Within GGA-PBEsol, Cd2GeSiP4 (No. 82) is found to have a theoretical band gap of 1.24 eV.
Within HISS, Ti3ZnN2 (No. 194) is found to have a theoretical band gap of 0.00 eV.
BaSrPdAg (Amm2) (+2% biaxial strain in the (001) plane) was studied in r2SCAN+SOC, where its theoretical band gap equals 0.00 eV.
ordered HgS0.25Te0.75 (No. 8) was studied in TASK, where its theoretical band gap equals 0.00 eV.
Within HSE06 hybrid DFT, BaSrBiF (P4/nmm) is found to have a theoretical band gap of 1.29 eV.
In3Al3Sb2As4 (No. 156) (-3% (11-20) biaxial strain) was studied in DSH, where its theoretical band gap equals 1.04 eV.
Within DD-RSH-CAM, InB3N4 (No. 8) (+1% (001) biaxial strain) is found to have a theoretical band gap of 2.32 eV.
Within WC, TaTi2Ru (No. 123) (constrained to the ZrTi2Ru lattice) is found to have a theoretical band gap of 0.00 eV.
Within HSE06 hybrid DFT, K2Ba2AsP (No. 115) is found to have a theoretical band gap of 1.64 eV.
Within DD-r2SCANH, gurimite (Ba3V2O8) (-1% (0001) biaxial strain) is found to have a theoretical band gap of 6.67 eV. In the lab, unstrained Ba3V2O8 (R-3m) shows a band gap of 3.8 eV (powder, diffuse reflectance).
CsRbTeSe (No. 156) was studied in r2SCAN+D3(BJ), where its theoretical band gap equals 1.02 eV.
ZrNiCuSi2 (I-4m2) (-1.2% uniaxial strain along [100]) was studied in GGA-PBEsol, where its theoretical band gap equals 0.00 eV.
LaPt5 (No. 65) was studied in HSE06 hybrid DFT, where its theoretical band gap equals 0.00 eV. Experiment gives LaPt5 (CaCu5 type, P6/mmm) a band gap of 0 eV (a metal, no gap).
BaAu2SnS2Se2 (No. 5) was studied in vdW-DF3-opt1, where its theoretical band gap equals 0.56 eV.
Y2Co2RhSn (C2/m) was studied in PBEsol+SOC, where its theoretical band gap equals 0.00 eV.
CsRbLi2Zn2O4 (No. 21) (under uniaxial strain of +1% in the [001] direction) was studied in DSH, where its theoretical band gap equals 5.70 eV.
Within r2SCAN-L, Ga3Al5As4Bi4 (R3m) (on the lattice of Ga3Al5As4Sb4) is found to have a theoretical band gap of 0.00 eV.
Within GLLB-SC, Ag3As11 (No. 8) (+2% (001) biaxial strain) is found to have a theoretical band gap of 0.92 eV.
CaY3 (P-6m2) was studied in HSE06 hybrid DFT, where its theoretical band gap equals 0.00 eV.
Within HSE03+SOC, LuNi2Si2 (No. 139) is found to have a theoretical band gap of 0.00 eV.
Pt3P2 (P-4m2) (on the lattice of Rh3P2) was studied in HSEsol, where its theoretical band gap equals 0.00 eV.
CaMgSi3 (No. 31) was studied in OFR2, where its theoretical band gap equals 0.00 eV.
hafnon (HfSiO4) (ε_biax = +2% in the (110) plane, all other strains zero) was studied in HSE06 hybrid DFT, where its theoretical band gap equals 6.98 eV. When unstrained HfSiO4 (amorphous) is measured, the band gap is 6.0 eV.
Cd2Si2PSbAs2 (C2) was studied in HSE12s, where its theoretical band gap equals 1.29 eV.